We ran PBE on NaLi2Sb in Fm-3m and found that its energy of formation is -0.58 eV/atom.
When antiperovskite Mn3IrN is calculated with r2SCAN, the gain of a non-collinear order over the lowest collinear one is 0.0 meV per magnetic atom, the gain of a non-collinear order with the crystal held is 0.0 meV per magnetic atom, the gain of a non-coplanar order over the lowest flat or collinear one is 0.0 meV per magnetic atom, the gain of the lowest order found, collinear or not, over the try's own is 29.9 meV per magnetic atom, the net moment per magnetic atom with spins free to turn is 0.00 μB and the magnetisation with spins free to turn is 0.00 T.
We ran r2SCAN on Pb2OF4 in No. 15 and found that its density is 6.54 g/cm³, its energy above competing phases is 149 meV/atom and its cohesive energy is 3.76 eV/atom.
When silver vanadium trioxide in No. 67 is calculated with PBE, the volume is 22.4 Å³/atom. When AgVO3 (C2/c) is measured, the volume is 14.08 Å³/atom (diffraction).
We ran r2SCAN on UScTc2 in R-3m and found that its net moment is 0.00 μB/atom.
We ran r2SCAN+U+rVV10 on MnTaF8 in C2 (remark: the magnetic order is undecided) and found that its largest atomic moment is 3.16 μB, its magnetisation is 0.00 T and its lead of parallel spins over the best other order is 0.0 meV per magnetic atom.
We ran r2SCAN+rVV10 on Rb2AgBiI6 in No. 164 and found that its density is 4.96 g/cm³, its energy above competing phases is 33 meV/atom and its cohesive energy is 2.54 eV/atom.
When Mn5O8 in No. 166 is calculated with r2SCAN+U, the magnetisation is 1.59 T and the lead of parallel spins over the best other order is 2.8 meV per magnetic atom.
We ran PBE on MoRuGe in No. 216 and found that its net moment is 0.00 μB/atom.
We ran r2SCAN on RbLaTc2O6 in No. 123 and found that its density is 6.79 g/cm³ and its cohesive energy is 5.72 eV/atom.
We ran r2SCAN on Li2Ba2MnO4F3 in No. 113 and found that its volume is 15.0 Å³/atom.
We ran r2SCAN+rVV10 on Te6BrCl2 in No. 8 and found that its volume is 32.4 Å³/atom.
When CaMg2N2 in P-3m1 is calculated with an optimally tuned hybrid (PBE-based), the theoretical excess of the least direct gap over the band gap, by the optimally tuned hybrid is 0.00 eV, the tuned share of exact exchange at short range is 21.9 % and the spread of the Wannier function that it's tuned on is 1.66 Å².
When CoFeF6 in No. 14 is calculated with r2SCAN+U, the largest atomic moment is 4.07 μB, the magnetisation is 0.00 T and the lead of parallel spins over the best other order is -146 meV per magnetic atom.
When BaEu2(BO3)2 in No. 8 is calculated with r2SCAN, the bulk modulus is 86 GPa.
When TaRuGe in No. 46 is calculated with PBE, the net moment is 0.00 μB/atom.
When HB3O5 in Pca21 is calculated with r2SCAN, the theoretical least direct gap is 8.54 eV.
When Li5Te2Br in No. 160 is calculated with HSEsol, the theoretical least direct gap is 3.48 eV, the density is 3.38 g/cm³ and the energy above competing phases is 43 meV/atom.
When NiMoN2 in P63/mmc is calculated with r2SCAN, the density is 8.05 g/cm³ and the cohesive energy is 5.29 eV/atom.
We ran r2SCAN+rVV10 on LaAuCdAs2 in No. 156 and found that its energy of formation is -0.82 eV/atom.
We ran r2SCAN+U on Na2MoF6 in C2/m and found that its energy of formation is -2.89 eV/atom.
We ran r2SCAN+U on KAgFe4O8 in No. 160 and found that its density is 4.34 g/cm³ and its energy above competing phases is 120 meV/atom.
When CuMnSeI in No. 24 is calculated with HSE06, the energy of formation is -0.66 eV/atom.
We ran HSE06 on potassium tetrafluorochlorate(III) in No. 140 and found that its theoretical band gap is 5.51 eV.